1. BiAg3Se3 (R3c, no. 161): DFT (PBE) ΔEf -0.2 eV atom⁻¹
2. Ge2V3O8 (P21/c, no. 14): PBE+U ΔEf -2.3 eV atom⁻¹
3. ScIn2N3 (Cmc21, no. 36): PET-OMat-S+D3(BJ) (machine-learned potential) ΔEf -0.6 eV atom⁻¹
4. HgCd2S2Se (Cm, no. 8): DFT-LDA ΔEf -0.5 eV atom⁻¹
5. HfW2CN2 (P3m1): DFT-LDA (remark: doubtful: it includes the strain energy of another functional's geometry) ΔEf -0.7 eV atom⁻¹
6. ZnMgO2 (P3m1, no. 156), P3m1 ordered phase, 17% dissimilar pairs: MACE-MPA-0+D3(BJ) (machine-learned potential) ΔEf -2.2 eV atom⁻¹
7. Pt3SSe5 (P3m1, no. 156): PBE+D3(BJ) ΔEf -0.4 eV atom⁻¹
8. lautite (CuAsS) (Pnma): DFT-LDA ΔEf -0.2 eV atom⁻¹ [experiment: formation enthalpy = -64.3 kJ/mol, or -0.222 eV per atom (at 298 K, by electromotive force measurements)]
9. RbCsGeI6 (F-43m, no. 216): PET-OMat-S (machine-learned potential) ΔEf -0.9 eV atom⁻¹
10. Zn2SSe (I212121): DFT (PBEsol) ΔEf -0.7 eV atom⁻¹
11. Ti2ZrBa3Se9 (P4mm, no. 99): rSCAN (remark: doubtful: it includes the strain energy of another functional's geometry) ΔEf -1.7 eV atom⁻¹
12. SiGe11 (P3m1, no. 156): DFT (PBE) ΔEf 0.0 eV atom⁻¹
13. BiScO3 (R3c): DFT (PBEsol) ΔEf -2.5 eV atom⁻¹
14. In4P3As (R-3m, no. 166): DFT (PBE) (remark: doubtful: it includes the strain energy of another functional's geometry) ΔEf 0.0 eV atom⁻¹
15. Ni2NCl (P-4m2, no. 115): DFT-LDA ΔEf -0.1 eV atom⁻¹
16. W2VN3 (P-6m2, no. 187): DFT (PBEsol) ΔEf -0.7 eV atom⁻¹
17. Al5CoNi (R3m, no. 160): PET-OMat-S (machine-learned potential) ΔEf -0.2 eV atom⁻¹
18. Al2In4P3Sb3 (P3m1, no. 156): r²SCAN+rVV10 (remark: doubtful: it includes the strain energy of another functional's geometry) ΔEf -0.3 eV atom⁻¹
19. NbVTiN3 (P3m1, no. 156): BLYP (remark: doubtful: it includes the strain energy of another functional's geometry) ΔEf -1.4 eV atom⁻¹
20. InGa2As2Sb (Imm2): DFT (PBE) ΔEf -0.2 eV atom⁻¹
21. TaScO4 (Cmmm, no. 65): DFT (PBE) (remark: doubtful: it includes the strain energy of another functional's geometry) ΔEf -3.1 eV atom⁻¹
22. AlCd (Pm-3m, no. 221): DFT (PBEsol) ΔEf 0.2 eV atom⁻¹
23. AgPO3 (R-3c, no. 167): SevenNet-l3i5 (machine-learned potential) ΔEf -0.7 eV atom⁻¹
24. AlBiO3 (Cm, no. 8): MACE-MPA-0 (machine-learned potential) ΔEf -2.1 eV atom⁻¹
25. Sc7YN8 (P4/mmm, no. 123): DFT-LDA ΔEf -2.3 eV atom⁻¹
26. Pb3Pt4Si3 (P-6m2, no. 187): vdW-DF-C09 (remark: doubtful: it includes the strain energy of another functional's geometry) ΔEf -0.1 eV atom⁻¹
27. Ga2Al2SbAs3 (Amm2): PET-MAD-S 1.6+D3(BJ) (machine-learned potential) ΔEf -0.4 eV atom⁻¹
28. B1-MoN (Fm-3m): PET-OMAD-S (machine-learned potential) ΔEf -0.2 eV atom⁻¹ [experiment: MoN (phase not stated): formation enthalpy = -70 kJ/mol]
29. BiSb3Pb4O14 (R-3m): MACE-MPA-0+D3(BJ) (machine-learned potential) ΔEf -1.2 eV atom⁻¹
30. ZnCdO2 (P-4m2, no. 115): DFT (PBEsol) (remark: doubtful: it includes the strain energy of another functional's geometry) ΔEf -1.2 eV atom⁻¹
31. rock-salt GaP (Fm-3m): r2SCAN meta-GGA (remark: doubtful: it includes the strain energy of another functional's geometry) ΔEf 0.0 eV atom⁻¹ [experiment: GaP (F-43m): formation enthalpy = -103.2 kJ/mol (298 K, tin solution calorimetry)]
32. BaSrCuO3 (C2/m), C2/m order with 56% unlike pairs: DFT (PBE) ΔEf -2.0 eV atom⁻¹